Q: What does DFT (r2SCAN) give for LaF3 [Pnma]?
A: The mean atomic volume is 14.3 Å³ per atom.
Experiment gives LaF3 (P-3c1) a volume of 13.69 Å³/atom (diffraction).

Q: What does DFT (r2SCAN) give for LiFe3Ir4 [P4/mmm]?
A: The mean atomic volume is 13.0 Å³ per atom.

Q: What does DFT (r2SCAN) give for neodymium copper oxide (NdCuO3) [C2/m]?
A: The mean atomic volume is 13.4 Å³ per atom.

Task: estimate the r2SCAN+U result for Ni4In2RhSbO12 [R3].
Answer: mean atomic volume 10.9 Å³ per atom

Task: estimate the DFT (r2SCAN) result for Chevrel-phase Mo3Se4.
Answer: mean atomic volume 22.2 Å³ per atom
Measurements on Mo3Se4 (R-3) find a volume of 21.06 Å³/atom (diffraction).

Q: What does DFT (r2SCAN) give for intermetallic Tm4RuPt11 [P4/m]?
A: The mean atomic volume is 16.6 Å³ per atom.

Q: What does DFT (r2SCAN) give for Mg2GeSeBrCl3 [P3m1]?
A: The mean atomic volume is 25.8 Å³ per atom.

Q: What does DFT (r2SCAN) give for chalcopyrite-type AgFeS2?
A: The mean atomic volume is 20.8 Å³ per atom.
In experiments on AgFeS2 (I-42d), the volume is 20.62 Å³/atom (diffraction).

Task: estimate the r2SCAN+rVV10 result for barium yttrium oxide (BaY2O2) [I4/mmm].
Answer: mean atomic volume 28.8 Å³ per atom

Task: estimate the DFT (r2SCAN) result for LiBaLaMoO6 [R3].
Answer: mean atomic volume 12.9 Å³ per atom

Task: estimate the r2SCAN+rVV10 result for strontium platinum phosphide (Sr5Pt9P7) [P-6].
Answer: mean atomic volume 18.4 Å³ per atom

Task: estimate the DFT (r2SCAN) result for Li2BeSiSe4 [Pc].
Answer: mean atomic volume 21.2 Å³ per atom

Task: estimate the DFT (r2SCAN) result for YF3 [P-3c1].
Answer: mean atomic volume 11.5 Å³ per atom
In experiments on YF3 (Pnma), the volume is 11.95 Å³/atom (diffraction).

Q: What does DFT (r2SCAN) give for cesium titanium sulfide (CsTiS2) [Immm]?
A: The mean atomic volume is 32.8 Å³ per atom.

Q: What does r2SCANh give for SrZn15SeS15 [Pmc21]?
A: The mean atomic volume is 20.5 Å³ per atom.

Q: What does DFT (r2SCAN) give for Ru3GaGe2 [Cmmm]?
A: The mean atomic volume is 13.5 Å³ per atom.

Task: estimate the r2SCAN+rVV10 result for Sb16S3F42 [P1].
Answer: mean atomic volume 16.6 Å³ per atom

Task: estimate the DFT (r2SCAN) result for sodium titanium tungsten nitride (NaTi2W2N5) [R-3m].
Answer: mean atomic volume 10.1 Å³ per atom

Task: estimate the r2SCAN+rVV10 result for barium platinum phosphide (Ba8Pt3P) [R-3m].
Answer: mean atomic volume 45.8 Å³ per atom

Task: estimate the DFT (r2SCAN) result for zirconium rhodium boride (Zr8Rh4B19) [P-3m1].
Answer: mean atomic volume 10.4 Å³ per atom

Q: What does hybrid DFT (HSE06) give for CaAg2SiO4 [P213]?
A: The mean atomic volume is 13.8 Å³ per atom.

Task: estimate the DFT (r2SCAN) result for strontium lanthanum nitride (SrLaN3) [Cmcm].
Answer: mean atomic volume 17.2 Å³ per atom

Q: What does DFT (r2SCAN) give for GeSiHCl [P3m1]?
A: The mean atomic volume is 22.3 Å³ per atom.

Q: What does r2SCAN+D4 give for H4Si3O4 [I-42d]?
A: The mean atomic volume is 14.8 Å³ per atom.